{"formula": "CuGaSeTe", "sg": "I212121", "case": "+1% biaxial strain in the (001) plane", "xc": "HSE06+D3(BJ)-ATM", "calculated bandgap energy [eV]": 1.27, "experiment": "CuGaSeTe (I-42d): band gap = 1.4 eV (film, optical transmittance and reflectance)"}
{"formula": "FePt3", "sg": "P4/mmm", "case": "at 3 GPa", "xc": "PW91", "calculated bandgap energy [eV]": 0.00}
{"formula": "La2CrO6", "sg": "I-42m", "case": "-1.5% biaxial strain in the (001) plane", "xc": "DFT-PBE", "calculated bandgap energy [eV]": 2.32, "experiment": "unstrained La2CrO6 (C2/c): band gap = 2.39 eV (powder, diffuse reflectance absorption edge)"}
{"formula": "rock salt LaP", "xc": "DFT-PBEsol", "calculated bandgap energy [eV]": 0.00}
{"formula": "AlN", "case": "two-dimensional structure, uniaxially strained by -1.6% along a shortest lattice vector", "xc": "GLLB-SC", "calculated bandgap energy [eV]": 6.18}
{"formula": "orthorhombic Ti₂LaKO₆", "sg": "Pmm2, #25", "xc": "DFT (r2SCAN)", "calculated bandgap energy [eV]": 2.23}
{"formula": "trigonal GaIn₅N₆", "sg": "P3m1, #156", "case": "uniaxial strain ε = -0.5% along [0001]", "xc": "hybrid DFT (HSE06)", "calculated bandgap energy [eV]": 0.76}
{"formula": "InGa2N3", "sg": "Cm", "xc": "HSE06@PBE", "calculated bandgap energy [eV]": 1.76}
{"formula": "monoclinic GaAsP₂Se₆", "sg": "P2₁, #4", "case": "-1% biaxial strain parallel to (100)", "xc": "DFT-PBE", "calculated bandgap energy [eV]": 0.41}
{"formula": "monoclinic ordered AlSe₀.₆₂₅S₀.₃₇₅", "sg": "Cm, #8", "xc": "r²SCAN+rVV10", "calculated bandgap energy [eV]": 1.53}
{"formula": "SrPbTi2O6", "sg": "Pmm2", "xc": "DFT-PBE", "calculated bandgap energy [eV]": 2.27, "experiment": "Pb0.5Sr0.5TiO3 (alloy): optical gap = 3.55 eV (film)"}
{"formula": "tetragonal NiCoHfSi₂", "sg": "I4̄m2, #119", "case": "uniaxial strain ε = +1.5% along [001]", "xc": "DFT-PBE", "calculated bandgap energy [eV]": 0.00}
{"formula": "orthorhombic Sc₂InN₃", "sg": "Cmc2₁, #36", "case": "at the lattice parameters of InGa₂N₃", "xc": "DFT-PBE", "calculated bandgap energy [eV]": 3.12}
{"formula": "AsI3", "case": "sheet, +0.5% biaxial strain in its plane", "xc": "HSE06@PBE", "calculated bandgap energy [eV]": 2.92}
{"formula": "orthorhombic RuZrHf₂N₄", "sg": "Pmmm, #47", "xc": "DFT (r2SCAN)", "calculated bandgap energy [eV]": 0.00}
{"formula": "tetragonal In₂LuGe", "sg": "P4/mmm, #123", "xc": "DFT-PBE", "calculated bandgap energy [eV]": 0.00}